DFT results

Compound	Space group	Case	measured	Functional	Remark	Result
Hf2Ni4ZnGa	-	film, in (10-10) orientation,, about 10 Å thick, with Pt for the outermost Ni	-	GGA-PBEsol	doubtful	density of states within about 0.2 eV of the Fermi level 0.455 states/eV per atom
Rb2AgCoCl6	P-3m1, #164	-	-	WC	-	elastic constant C33 32.97 GPa; elastic constant C44 1.67 GPa; Poisson's ratio (Hill average) 0.306
AuInTe2	I-42m	(001) surface, 6.9 Å film	-	HSEsol	doubtful: it includes the strain energy of another functional's geometry	surface energy 0.07 J/m2
Hf2TiSe2Te4	C2/m, #12	isolated sheet, 1 layer	-	HSE06+D3(BJ)	-	calculated band gap 0.00 eV
Mg2Hf2Zn3Cd	Fmmm	-	-	GGA-PBEsol	-	density of states within about 0.4 eV of the Fermi level 0.398 states/eV per atom; energy of mixing from MgHfZn2 and MgHfCd2 in the P4/mmm structure 24.07 meV/atom
BaPb2C2O6F2	R-3m, #166	-	volume 14.03 Å³/atom (293 K, diffraction)	rVV10	-	volume 14.1 Å³/atom
ZrSn3S4Se4	C2/m, #12	-	-	rev-vdW-DF2	-	formation energy -0.60 eV/atom
CsCl-type LuCd	Pm-3m	(110) surface, 15.3 Å film	-	GGA-PBEsol	-	work function 3.88 eV
HfSn2Se6	-	Sc replacing Hf in a sheet, 1 in 4	-	r²SCAN	-	lattice constant a 6.611 Å; height between the outermost atoms 3.175 Å; mean distance from the doped site to its 6 nearest neighbours 2.740 Å; change in area per atom -0.687 %
M'-type YTaO4	-	Ca replacing Ta, 1 in 4	-	GGA-PBEsol	-	substitution energy 8.04 eV
half-Heusler NaCdAs	-	-	-	PET-OMAD-S (machine-learned potential)	-	lowest optical phonon at the zone centre (negative if imaginary) 128.3 cm⁻¹
HgGaTeI	-	isolated sheet	-	WC	doubtful	ionization potential 5.55 eV